Simulation summary

Within r2SCAN+rVV10, Ca$_{2}$Bi intermetallic (space group I4/mmm) is found to have a volume of 32.6 Å³/atom. As measured, it has a volume of 30.71 Å³/atom (diffraction).
Within r2SCAN+rVV10, PtGeSe (space group Pca21) is found to have a volume of 18.4 Å³/atom. As measured, it has a volume of 18.24 Å³/atom (diffraction).
CaInON (space group Pca2$_{1}$) was studied in HSE06, where its volume equals 16.6 Å³/atom.
the lanthanum silver fluoride LaAgF$_{4}$ (space group P4/mmm) was studied in r2SCAN, where its volume equals 15.9 Å³/atom.
Rh$_6$PrP$_4$ (space group P-6) was studied in r2SCAN, where its volume equals 14.6 Å³/atom.
Within r2SCAN, Co2TiGa (space group Fm-3m) is found to have a volume of 12.3 Å³/atom. Experiment gives it a volume of 12.47 Å³/atom (diffraction).
the scandium bismuth telluride Sc$_{3}$Bi$_{2}$Te (space group P6$_{3}$/mmc) was studied in r2SCAN+rVV10, where its volume equals 26.3 Å³/atom.
Within r2SCAN, Pd4Au (space group Immm) is found to have a volume of 15.5 Å³/atom.
Within r2SCAN, Fe$_{6}$GaAl$_{5}$ intermetallic (space group Cmmm) is found to have a volume of 12.8 Å³/atom.
Within r2SCAN, the nickel platinum germanide Ni$_{7}$PtGe$_{8}$ (space group P-1) is found to have a volume of 13.7 Å³/atom.
Within r2SCAN+rVV10, In$_{2}$SnBi$_{2}$ intermetallic (space group C2/m) is found to have a volume of 29.1 Å³/atom.
Within r2SCAN, Mg$_{8}$Ag intermetallic (space group Cmcm) is found to have a volume of 21.2 Å³/atom.
the gadolinium copper oxide Gd$_{3}$CuO$_{6}$ (space group P-1) was studied in r2SCAN, where its volume equals 13.4 Å³/atom.
ordered Hf$_{0.5}$Zr$_{0.5}$TiSb (space group I4mm) was studied in r2SCAN, where its volume equals 20.4 Å³/atom.
the zinc zirconium niobium oxide ZnZrNb$_{2}$O$_{8}$ (space group P2) was studied in r2SCAN, where its volume equals 11.7 Å³/atom.
the ytterbium zinc antimonide YbZn$_{2}$Sb$_{2}$ (space group P-3m1) was studied in r2SCAN, where its volume equals 25.0 Å³/atom.
YCu3Ru4O12 (space group Im-3) was studied in r2SCAN, where its volume equals 10.2 Å³/atom.
Within r2SCAN, SiS (space group Cmcm) is found to have a volume of 23.3 Å³/atom.
the magnesium vanadium oxide Mg$_{2}$VO$_{3}$ (space group P-3m1) was studied in r2SCAN, where its volume equals 9.4 Å³/atom.
Ca$_{3}$Au intermetallic (space group Pnma) was studied in r2SCAN+rVV10, where its volume equals 32.4 Å³/atom. Experiment gives Ca3Au (Pnma) a volume of 33.03 Å³/atom (diffraction).
Within r2SCAN, SrPtCd$_{4}$ intermetallic (space group P-6m2) is found to have a volume of 23.3 Å³/atom.
Rb$_{2}$SnAs$_{2}$O$_{6}$ (space group R-3m) was studied in r2SCAN+rVV10, where its volume equals 15.9 Å³/atom.
Within r2SCAN+rVV10, Cd$_{2}$GeS$_{4}$ (space group I-4) is found to have a volume of 23.3 Å³/atom.
the calcium aluminum antimonide Ca$_{5}$Al$_{2}$Sb$_{6}$ (space group Pbam) was studied in r2SCAN, where its volume equals 29.3 Å³/atom.
Within r2SCAN, the scandium hafnium nitride ScHf$_{3}$N (space group Pmn2$_{1}$) is found to have a volume of 18.7 Å³/atom.
Within HSE06, the cadmium titanium oxide CdTiO$_{3}$ (space group Pnma) is found to have a volume of 10.9 Å³/atom. As measured, CdTiO3 (Pna21) has a volume of 11.03 Å³/atom (diffraction).
Within r2SCAN+rVV10, the titanium niobium oxide Ti$_{2}$NbO$_{6}$ (space group P-31m) is found to have a volume of 10.6 Å³/atom.
Within r2SCAN, Sc$_{2}$Ni$_{4}$Ga$_{3}$ intermetallic (space group Cmce) is found to have a volume of 14.2 Å³/atom.
Within r2SCAN, clinobarylite (BaBe$_{2}$Si$_{2}$O$_{7}$) is found to have a volume of 11.2 Å³/atom. Experimentally, it has a volume of 11.16 Å³/atom (293 K, diffraction).
Within r2SCAN+rVV10, NaSbI$_{4}$ (space group P2/c) is found to have a volume of 39.1 Å³/atom.
In2SbP (space group I-42d) was studied in r2SCAN, where its volume equals 30.1 Å³/atom.
CsCuSe2 (space group P21/c) was studied in r2SCAN, where its volume equals 29.0 Å³/atom.